compound  space group  system  theory  remark  result  experiment
NdAlSi  I41md, tetragonal  +3% equibiaxial strain in (001), other strain components zero  GGA-PBE  -  net moment 1.14 μB per atom  unstrained NdAlSi (noncentrosymmetric tetragonal I4_1md, I41md): saturation moment per atom = 0.9667 μB (single crystal, in a saturating field, 2 K, magnetometry)
tin carbide  P63/mmc, hexagonal  -  PBE+D3(BJ)  -  volume 22.2 Å³ per atom  -
CdZn5S6  P3m1, trigonal  ε_biax = +2% in the (0001) plane  GGA-PBE  -  volume 21.7 Å³ per atom  -
Cd6SSe5  R3, rhombohedral  -  SevenNet-l3i5 (machine-learned potential)  -  elastic constant C44 12.16 GPa; Poisson's ratio (Hill average) 0.365; longitudinal speed of sound in a polycrystal 3.537 km/s; transverse speed of sound in a polycrystal 1.632 km/s; elastic Debye temperature 177.6 K  -
InAlO3  R3c, rhombohedral  ε_biax = +1.5% in the (0001) plane  SevenNet-l3i5 (machine-learned potential)  -  energy relative to the unstrained cell 6.245 meV/atom; mean in-plane stress, positive in tension 6.185 GPa  -
cubic BaZrO3  Pm-3m  -  WC  -  volume 14.7 Å³ per atom  volume = 14.73 Å³/atom (diffraction)
germanium diselenide  -  atomically thin sheet, fixed GeS2 cell  HSE  -  electron affinity 3.58 eV  -
GST124  -  atomically thin sheet, +2% equibiaxial in-plane strain  GGA-PBEsol  -  energy relative to the unstrained cell 6.129 meV/atom; mean in-plane stress, positive in tension 2.161 N/m  -
In3NPAs  Cm, monoclinic  -  GGA-PBEsol  -  density of states within about 0.4 eV of the Fermi level 0.143 states/eV per atom  -
YPt2PbP  P4/nmm, tetragonal  -  DFT-LDA  -  density of states within about 0.2 eV of the Fermi level 0.417 states/eV per atom  -
CsCl-type cesium bromide  Pm-3m, cubic  ε_biax = +1.2% in the (110) plane  DFT-LDA  -  volume 36.6 Å³ per atom  -
Cs2AuInCl6  Pmn21, orthorhombic  at a pressure of 2 GPa  HSE06@PBE  -  calculated band gap 2.08 eV  -
lithium thiogallate  P3m1, trigonal  -  GGA-PBE  -  mean electron mass 0.19 electron masses  -
MgZn3Se4  P3m1  -  AM05  -  volume 23.4 Å³ per atom  -
titanium dioxide  Pnma, orthorhombic  under +1.5% shear between [100] and [010]  PBEsol+U  doubtful: the result may have an error that comes from the set-up or the analysis  mean electron mass 2.70 electron masses  unstrained TiO2 (anatase, I41/amd): electron mass = 1 m_e (smallest effective mass, slightly oxygen-deficient)
wurtzite boron phosphide  -  -  GGA-PBE  -  lowest optical phonon at the zone centre (negative if imaginary) 215.4 cm⁻¹; mean electronic relative permittivity 9.131  BP (F-43m): electronic permittivity = 7.8 (300 K)